[r2SCAN+rVV10] monoclinic aluminum chloride (AlCl3) (C2/m, No. 12), 2D sheet, 3-layer slab: conduction band minimum below the vacuum level = 2.26 eV
[DFT-PBE] (100) tetragonal SiO2 surface (I41/amd, No. 141), t_film = 3.5 Å: conduction band minimum below the vacuum level = 3.18 eV [experimental value: SiO2 (amorphous): electron affinity 0.9 eV (298 K)]
[DFT-r2SCAN] (0001) corundum-type In2O3 surface, t_film = 9.8 Å: conduction band minimum below the vacuum level = 4.63 eV [experimental value: In2O3 (Ia-3): electron affinity 4.3 eV]
[DFT-PBEsol] gallium phosphide (GaP), (110) face, t_film = 13.5 Å: conduction band minimum below the vacuum level = 4.46 eV [experimental value: electron affinity 3.74 eV ((110) face, photoemission ionisation energy less the band gap)]
[PBE+D3(BJ)] orthorhombic tin zinc oxide (Sn3ZnO4) (Amm2, No. 38), 2D sheet, 2-layer slab (remark: doubtful): conduction band minimum below the vacuum level = 3.46 eV
[DFT-PBEsol] YAl2N3 (Cmc21), (110) surface, 10.0 Å film: conduction band minimum below the vacuum level = 1.73 eV
[DFT (LDA)] (0001) ilmenite-type LiNbO3 surface, t_film = 4.7 Å: conduction band minimum below the vacuum level = 2.92 eV [experimental value: LiNbO3 (R3c): electron affinity 1.5 eV]
[DFT-PBEsol] tetragonal scandium indium nitride (ScInN2) (P4/mmm, No. 123), (110) face, t_film = 11.4 Å: conduction band minimum below the vacuum level = 3.78 eV
[PBE0@PBE] monoclinic indium gallium nitride (InGaN2) (Cm, No. 8), (010) face, t_film = 8.4 Å: conduction band minimum below the vacuum level = 4.15 eV
[PBE0@PBE] beta-Y2Si2O7 (C2/m), (110) surface, 10.8 Å film: conduction band minimum below the vacuum level = 1.40 eV
[DFT-PBE] (100) orthorhombic Ag2PAs2Br surface (Pmn21, No. 31), t_film = 7.4 Å (remark: doubtful: the cells may differ in a second way, such as a distortion that only some of them made, so their differences needn't come from the stated change): conduction band minimum below the vacuum level = 4.15 eV
[HSE06@PBE] (100) tetragonal LaSi2NbO8 surface (I-4m2, No. 119), t_film = 6.9 Å: conduction band minimum below the vacuum level = 3.83 eV
[rev-vdW-DF2] (11-20) rhombohedral In5P2As3 surface (R3m, No. 160), t_film = 8.6 Å: conduction band minimum below the vacuum level = 4.29 eV
[PBEsol+D3(BJ)] (11-20) trigonal Zn2SeTe surface (P3m1, No. 156), t_film = 6.3 Å: conduction band minimum below the vacuum level = 3.58 eV
[PBE+D3(BJ)] 3R-MoSe2, 2D sheet, 2-layer slab (remark: doubtful): conduction band minimum below the vacuum level = 3.95 eV
[DFT (LDA)] monoclinic BiSbSe2Te (P2/m, No. 10), 2D sheet, 2-layer slab: conduction band minimum below the vacuum level = 4.91 eV
[DFT-r2SCAN] (10-10) wurtzite InSb surface, t_film = 11.9 Å: conduction band minimum below the vacuum level = 3.92 eV [experimental value: InSb (F-43m): electron affinity 4.59 eV]
[HSE03] (110) chalcopyrite ZnSiAs2 surface, t_film = 5.9 Å: conduction band minimum below the vacuum level = 5.09 eV
[DFT-r2SCAN] Al4Te2SeS, sheet (remark: doubtful): conduction band minimum below the vacuum level = 3.68 eV
[DFT (LDA)] SbInSeTe2, neutral antisite tellurium on the selenium sublattice in a sheet, supercell size: 35 atoms (remark: doubtful): conduction band minimum below the vacuum level = 4.59 eV
[DFT-HSE06] trigonal Pt4SeS7 (P3m1, No. 156), 2D sheet, 1 monolayer (remark: doubtful): conduction band minimum below the vacuum level = 4.38 eV
[DFT-PBEsol] (11-20) hexagonal CuAl2SiN4 surface (P-6m2, No. 187), t_film = 6.3 Å: conduction band minimum below the vacuum level = 4.76 eV
[DFT (LDA)] tetragonal cadmium chloride (CdCl2) (P-4m2, No. 115), 2D sheet, 3-layer slab: conduction band minimum below the vacuum level = 4.58 eV
[DFT-PBE] hexagonal tungsten sulfide (WS2) (P63/mmc, No. 194), 2D sheet, 3-layer slab: conduction band minimum below the vacuum level = 3.83 eV [experimental value: WS2 (R3m): electron affinity 3.62 eV (film, 1 layer, inverse photoemission with UPS)]
[DFT-HSE06] delafossite LaCuO2 (R-3m), (11-20) surface, 7.7 Å film: conduction band minimum below the vacuum level = 1.34 eV
[DFT-PBE] geikielite (MgTiO3) (R-3, No. 148), (0001) face, t_film = 9.4 Å: conduction band minimum below the vacuum level = 2.02 eV
[DFT-r2SCAN] cinnabar CdTe (P3121), (10-10) surface, 17.0 Å film: conduction band minimum below the vacuum level = 3.89 eV [experimental value: CdTe (zinc blende, F-43m): electron affinity 4.28 eV (300 K)]
[PBEsol+D3] (110) rock-salt MgSe surface, t_film = 5.8 Å: conduction band minimum below the vacuum level = 4.38 eV
[DFT-PBE] (001) alpha-PbF2 surface, t_film = 7.8 Å: conduction band minimum below the vacuum level = 2.20 eV
[DFT-PBE] (100) tetragonal Li3AgCl3Br surface (I4mm, No. 107), t_film = 7.8 Å: conduction band minimum below the vacuum level = 3.17 eV
[DFT-PBEsol] Sn2GeS2Se4, neutral antisite germanium on the tin sublattice (next to 3 S and 3 Se) in a sheet, supercell size: 27 atoms (remark: doubtful): conduction band minimum below the vacuum level = 5.45 eV
[DFT-PBE] Na3Ag2Cl5 (Immm), (010) surface, 5.5 Å film: conduction band minimum below the vacuum level = 2.98 eV